compound	space group	case	theory	remark	result	experiment
ZrTiSn$_2$S$_8$	-	nanosheet	DFT (PBE)	-	electron affinity (EA) 5.78 eV	-
dhcp Al	P6$_3$/mmc	-	DFT (PBE)	-	density of states within about 0.2 eV of the Fermi energy 0.411 states/eV per atom; average v$_F$ 13.02 10⁵ m/s	-
HfZr$_4$CN$_4$	Imm2	-	PET-OMAD-S (machine-learned potential)	-	lowest optical phonon frequency at Γ (imaginary shown as negative) 112.1 cm^-1	-
HfNiSi$_2$	Pmm2	pressurized to 5 GPa	DFT (PBEsol)	-	longest Si–X distance (X = first-shell neighbor) 2.973 angstrom; relative volume change -3.243 %	-
Mg$_2$AgCd	Fm-3m	pressurized to 8 GPa	PET-MAD-S 1.6 (machine-learned potential)	-	lowest optical phonon frequency at Γ (imaginary shown as negative) 108.7 cm^-1	-
InGa$_2$As$_3$	C222	-	HSE06 hybrid DFT	doubtful: it includes the strain energy of another functional's geometry	total-energy difference E − E(ordered I-4m2) -0.640 meV per atom	-
SrP$_2$	I4/mmm	-	r2SCAN meta-GGA	-	computed energy gap 0.00 eV	SrP2 (P21/c): band gap 1.3 eV (UV-vis spectroscopy)
cubic perovskite YAlO3	Pm-3m	-	DFT (PBE)	-	lowest optical phonon frequency at Γ (imaginary shown as negative) -97.37 cm^-1	-
ordered Ge$_{0.5}$Si$_{0.5}$O$_2$	I-4	+2.4% biaxial strain parallel to (110), zero out-of-plane strain	rigid-ion Morse (force field)	doubtful	⟨σ$_∥$⟩ (tension positive) 5.707 GPa	-
ZrSeTe	-	sheet	HSE06 hybrid DFT	-	electron affinity (EA) 5.20 eV	-
Ti$_{10}$CuSn$_6$	P-31m	-	DFT (PBEsol)	-	computed energy gap 0.00 eV	-
InScAl$_2$O$_6$	Imm2	-	SevenNet-l3i5 (machine-learned potential)	-	lowest optical phonon frequency at Γ (imaginary shown as negative) -45.81 cm^-1	-
ZrTaN$_2$	P-6m2	[11-20] axis strained uniaxially by -0.75%	PET-MAD-S 1.6 (machine-learned potential)	-	lowest optical phonon frequency at Γ (imaginary shown as negative) 154.4 cm^-1	-
rock-salt TiC	Fm-3m	-	LDA+SOC	-	density of states within about 0.2 eV of the Fermi energy 0.152 states/eV per atom; average v$_F$ 5.447 10⁵ m/s	-
ordered Mg$_{0.75}$Cd$_{0.25}$O	Cm	-	SevenNet-l3i5 (machine-learned potential)	-	cell volume per atom 12.7 Å^3/atom	-
Sr$_2$TiN$_2$Br$_2$	I4/mmm	pressurized to 5 GPa	DFT (PBE)	-	cell volume per atom 18.8 Å^3/atom	-
Y4Ti3SnO14	R-3m	+3% shear strain between [1-100] and [11-20]	DFT (PBEsol)	-	CBM effective mass 1.48 m0	-
ordered Sn$_{0.25}$Si$_{0.75}$O$_2$	C2/m	-1% equibiaxial strain in (010)	HSE06@PBE	-	computed energy gap 5.49 eV	-
ordered Nb$_{0.75}$Ta$_{0.25}$Co$_3$	P4/mmm	-	PET-OMat-S (machine-learned potential)	-	elastic tensor component C$_{44}$ 152.3 GPa	-
WC-type VN	P-6m2	-	PET-MAD-S 1.6 (machine-learned potential)	-	elastic tensor component C$_{44}$ 240.8 GPa; ν$_{VRH}$ 0.163; longitudinal wave speed c$_L$ in a polycrystal 10.11 km s⁻¹; polycrystalline transverse sound velocity 6.414 km s⁻¹; θ$_D$ from elastic constants 1027 K	VN (B1, Fm-3m): Debye temperature 420 K (calorimetric, computed per mole of metal atoms, not per mole of all atoms, low-temperature specific heat); VN (Fm-3m): Poisson's ratio 0.256 (film, VRH average of measured elastic constants)
FeMnSSe	R3m	+2.4% biaxial strain in the (10-10) plane	MACE-MPA-0 (machine-learned potential)	-	cell volume per atom 17.9 Å^3/atom	-
rhombohedral LaFeO$_3$	-	-	DFT (PBEsol)	-	computed direct gap E$_g$,dir 0.841 eV	-
TiVC$_2$	R-3m	-	MACE-MPA-0 (machine-learned potential)	-	formation energy from the elements -0.71 eV per atom	-
LaScO$_3$	I4/mcm	-	DFT (PBEsol)	-	cell volume per atom 13.0 Å^3/atom	LaScO3 (Pnma): volume 13.31 Å³/atom (diffraction)
Al$_3$As$_2$Sb	P3m1	+1% equibiaxial strain in (0001)	DFT-LDA	-	harmonic mean of the directional hole effective masses 0.276 m0; energy relative to the unstrained structure 2.113 meV per atom; ⟨σ$_∥$⟩ (tension positive) 1.436 GPa	-
NbW$_2$MoSe$_8$	P-6m2	-	PBE+D3(BJ)	-	formation energy from the elements -0.65 eV per atom	-
A15 V$_3$Si	Pm-3n	-	PW91	-	cell volume per atom 13.0 Å^3/atom	volume 13.24 Å³/atom (diffraction)
TiMoN$_2$	P-3m1	-	PET-OMat-S (machine-learned potential)	-	G$_{VRH}$ 181.4 GPa; E$_{VRH}$ 453.9 GPa; Γ-point frequency of the computational cell's topmost phonon branch 604.3 cm^-1; total-energy difference E − E(ordered P63/mmc) 10.29 meV per atom; ν$_{VRH}$ 0.251; longitudinal wave speed c$_L$ in a polycrystal 8.720 km s⁻¹	-
GeP	-	sheet, +0.75% biaxial strain in its plane	DFT-LDA	-	E$_{vac}$ − E$_{VBM}$ 5.84 eV	-
Ba$_2$YInSe$_5$	Cmc2$_1$	+1.5% equibiaxial strain in (001)	PBE0@PBE	-	computed direct gap E$_g$,dir 2.621 eV	unstrained Ba2YInSe5 (Cmc21): band gap 2.31 eV (powder, diffuse reflectance)
GaSe	-	nanosheet, at the lattice parameters of GaTe	HSE06+D3(BJ)	-	computed direct gap E$_g$,dir 1.306 eV	-
PbGeCSi	P3m1	-2.4% equibiaxial strain in (0001)	DFT (PBEsol)	-	computed energy gap 0.00 eV	-